Simulation summary

crystal	space group	measured	theory	result
KTaSiO5	Cm	-	DFT-r2SCAN	mass density 4.89 g cm⁻³; formation energy ΔEcp relative to the most competing phases 47 meV atom⁻¹; cohesion energy 6.40 eV/atom
yttrium niobate (YNbO4)	No. 141	YNbO4 (C2/c): volume = 12.22 Å³/atom (diffraction)	DFT-HSE06	atomic volume 14.5 Å³/atom
NaRhSeS	No. 156	-	DFT-r2SCAN	net magnetic moment μ 0.00 μ_B/atom
3R-MoSeS	R3m	-	r2SCAN+D4	conduction-band effective mass 0.73 m0
rock-salt tin selenide	-	SnSe (phase not stated): band gap = 0.9 eV (indirect, bulk)	HSE06+D3	calculated VBM–CBM gap 0.00 eV
Ba3Tb3B5O15	No. 186	-	a learned potential, at 300 K with vibrations, on a structure that the potential relaxed and DFT didn't	mean atomic volume at T = 300 K from a machine-learned force field with lattice vibrations 12.83 Å³/atom
NbFeIr2	No. 123	-	DFT-r2SCAN	atomic volume 14.6 Å³/atom
Mg2Pd6B	No. 225	-	PBEsol, quasi-harmonic to first order	average linear thermal expansion coefficient at 300 K (PBEsol) 10.5 ppm/°C; average linear thermal expansion coefficient from 300 to 1000 K calculated with PBEsol 11.2 ppm/°C; Grüneisen γ (PBEsol, 300 K) 1.85; (∂P/∂T)_V at 300 K from PBEsol 4.87 MPa/K